{"compound": "BaCu₃Se₃", "space_group": "Cmcm, No. 63", "method": "HSE", "theoretical band-gap energy [eV]": 0.00}
{"compound": "Cl₆Pb₂Pd", "space_group": "C2/m, No. 12", "method": "HSE", "theoretical band-gap energy [eV]": 2.91}
{"compound": "LiGaSnO4", "space_group": "P4122", "method": "r2SCAN+rVV10", "theoretical band-gap energy [eV]": 3.69}
{"compound": "AlCa₂NbO₆", "space_group": "P2₁/c, No. 14", "method": "r²SCAN", "theoretical band-gap energy [eV]": 4.03}
{"compound": "BiLiO₂", "space_group": "Ibam, No. 72", "method": "r2SCAN+D4", "theoretical band-gap energy [eV]": 2.62}
{"compound": "ordered Cs₀.₅Na₀.₅S", "space_group": "P6₃/mmc, No. 194", "method": "HSE", "theoretical band-gap energy [eV]": 2.05}
{"compound": "KCa2CuCl6", "space_group": "R3", "method": "rev-vdW-DF2", "theoretical band-gap energy [eV]": 2.76}
{"compound": "Ca₂O₆PY", "space_group": "Cmc2₁, No. 36", "method": "r²SCAN", "theoretical band-gap energy [eV]": 4.59}
{"compound": "KOTl", "space_group": "C2/m, No. 12", "method": "HSE", "theoretical band-gap energy [eV]": 1.84}
{"compound": "AsTeU", "space_group": "P4/nmm, No. 129", "method": "r²SCAN", "theoretical band-gap energy [eV]": 0.00, "lab value": "AsTeU (UGeTe type, I4/mmm): band gap = 0 eV (metallic, no gap)"}
{"compound": "CdSSeZn", "space_group": "P3m1, No. 156", "method": "DD-RSH-CAM with spin-orbit coupling", "theoretical band-gap energy [eV]": 2.79, "lab value": "Cd0.5Zn0.5S0.5Se0.5 (wurtzite, P63mc): band gap = 2.45 eV (film, 300 K, optical transmission)"}
{"compound": "BaH₄Mg", "space_group": "Cmcm, No. 63", "method": "HSE", "theoretical band-gap energy [eV]": 3.28}
{"compound": "C₂La₃O₂", "space_group": "I4/mmm, No. 139", "method": "r2SCAN+rVV10", "theoretical band-gap energy [eV]": 0.00}
{"compound": "CaO2", "space_group": "C2/c", "method": "r2SCAN+rVV10", "theoretical band-gap energy [eV]": 3.69}
{"compound": "LiNbO2", "space_group": "P63/mmc", "method": "r²SCAN", "theoretical band-gap energy [eV]": 1.84}
{"compound": "Ir2RuSi", "space_group": "I4/mcm", "method": "r²SCAN", "theoretical band-gap energy [eV]": 0.00}